Simulation summary

crystal; symmetry; case; method; remark; result; measured
(010) Sc6Te3SeS2 surface; #12; film thickness 17.4 Å; DFT-PBEsol; -; γ_surf 1.11 J/m²; -
(10-10) NbMo2 surface; #164; film thickness 3.9 Å; DFT (LDA); doubtful; electronic density of states near the Fermi level (within about 0.2 eV) 1.108 states/eV per atom; -
(11-20) LiSnBr3 surface; #161; film thickness 10.8 Å; DFT-HSE06; -; theoretical Eg (direct) 3.511 eV; -
(110) Ti2Pd2InBi surface; #122; film thickness 4.4 Å; WC; -; workfunction 3.91 eV; -
(010) FrSeO2F surface; #11; film thickness 13.2 Å; DFT-r2SCAN; -; theoretical Eg (direct) 3.923 eV; -
V6MoRu; #123; manganese substituting for vanadium (site 1 of 3), substitution level 1/24; BEEF-vdW; doubtful: it includes the strain energy of another functional's geometry; energy of substitution -0.43 eV; -
Sn3Ge7Si2; #156; bismuth substituting for tin (next to 1 Ge and 3 Sn), substitution level 1/9; DFT-r2SCAN; -; electronic density of states near the Fermi level (within about 0.4 eV) 0.202 states/eV per atom; -
Ba4Mn3NiAs4N2; #1; -; DFT-PBEsol; doubtful: the cell and its end members may not have kept one structure; mixing energy relative to Ba2Ni2As2N and Ba2Mn2As2N in the C2/m structure -43.87 meV per atom; -
InSe2; -; 2D sheet; HSEsol; -; EA 4.83 eV; -
Sr2Zr3O8; #12; -; DFT-r2SCAN; -; E_f -3.57 eV atom⁻¹; -
MnPt8; #139; nickel substituting for platinum (next to 1 Mn and 11 Pt), substitution level 1/24; r²SCAN+rVV10; -; "electronic density of states near the Fermi level (within about 0.4 eV) 1.004 states/eV per atom; spin polarization near EF 9.56 %; largest atomic spin magnetic moment 4.102 μB"; -
alpha-Li2O; -; scandium substituting for lithium, substitution level 1/32; DFT (LDA); doubtful: the moment doesn't fit the electron count, so bands are partly filled on this k-mesh; "theoretical largest energy gap near the Fermi level 4.451 eV; theoretical HOMO-LUMO energy gap ΔEHL 0.000 eV"; undoped Li2O (Fm-3m): band gap = 8.0 eV
(11-20) Ti2PdN surface; #166; film thickness 8.8 Å; DFT-r2SCAN; -; "average nearest-neighbor distance 2.185 Å; z_max − z_min of the slab's atomic positions 7.329 Å; minimum nearest-neighbour distance 1.933 Å"; -
(010) Ba2HgAsSb surface; #11; film thickness 14.1 Å; DFT-HSE06; -; theoretical band gap 1.26 eV; -
SrMg6Zn4; #187; neutral zinc vacancy (8-fold site), supercell size: 33 atoms, reference: pure elements; DFT-PBEsol; -; formation energy 1.00 eV; -
RbBaHgBi; #216; neutral mercury on the barium site, supercell size: 32 atoms, reference: pure elements; DFT-HSE06; doubtful: it includes the strain energy of another functional's geometry; formation energy 2.52 eV; -
(100) SrAgAl2Si surface; #44; film thickness 8.4 Å; DFT (LDA); doubtful: it includes the strain energy of another functional's geometry; γ_surf 1.16 J/m²; -
(001) Al2V2O7 surface; #15; film thickness 9.7 Å; DFT-PBEsol; -; γ_surf 1.24 J/m²; -
NbMo7; #166; neutral niobium on the molybdenum site (site 1 of 3), 32-atom host supercell, Nb-rich regime; DFT-PBEsol; -; formation energy -0.37 eV; -
ZrCu4Al8; #12; cadmium substituting for aluminum (12-fold site), substitution level 1/16; r²SCAN+D3(BJ); -; electronic density of states near the Fermi level (within about 0.4 eV) 0.296 states/eV per atom; -
MgZrGa6; P4/mmm; neutral Zr vacancy, 32-atom cell, from the pure elements; DFT-HSE06; doubtful: it includes the strain energy of another functional's geometry; formation energy 2.47 eV; -
LaZnAl; Pnma; (100) surface, 11.5 Å film; DFT-HSE06; doubtful: it includes the strain energy of another functional's geometry; γ_surf 1.28 J/m²; -
RbHg2InTe4; #23; neutral mercury on the indium site, supercell size: 32 atoms, reference: pure elements; DFT (LDA); doubtful: it includes the strain energy of another functional's geometry; formation energy 1.43 eV; -
SrPt2In2; #11; -; optB88-vdW; -; electronic density of states near the Fermi level (within about 0.2 eV) 0.494 states/eV per atom; -
Zn2InAl2; I4/mmm; (100) surface, 7.9 Å film; DFT-r2SCAN; doubtful; electronic density of states near the Fermi level (within about 0.2 eV) 0.307 states/eV per atom; -
tavorite FeSO4F; #15; titanium substituting for iron, substitution level 1/4; r²SCAN+rVV10; not the ground state; "M_tot per cell 14 μB; largest atomic spin magnetic moment 3.993 μB"; -
MgPd4Sb; #12; neutral antimony on the palladium site (next to 3 Mg, 7 Pd and 2 Sb), simulation box of 36 atoms; optB88-vdW; -; electronic density of states near the Fermi level (within about 0.4 eV) 0.380 states/eV per atom; -
Co5Ni; P-62m; (10-10) surface, 3.7 Å film; BEEF-vdW; -; workfunction 4.55 eV; -
Sc5As4Se; Immm; -; r²SCAN+D3(BJ); -; electronic density of states near the Fermi level (within about 0.4 eV) 0.217 states/eV per atom; -
(100) YNi2B2C surface; #139; film thickness 7.0 Å; DFT (LDA); doubtful: it includes the strain energy of another functional's geometry; γ_surf 2.61 J/m²; -
(11-20) LaHfAu2Ga2 surface; #187; film thickness 4.4 Å; r²SCAN+SOC; -; theoretical band gap 0.00 eV; -
Na5InO4; Pmmn; (010) surface, 11.4 Å film; PBEsol+D3(BJ); -; EA 1.81 eV; -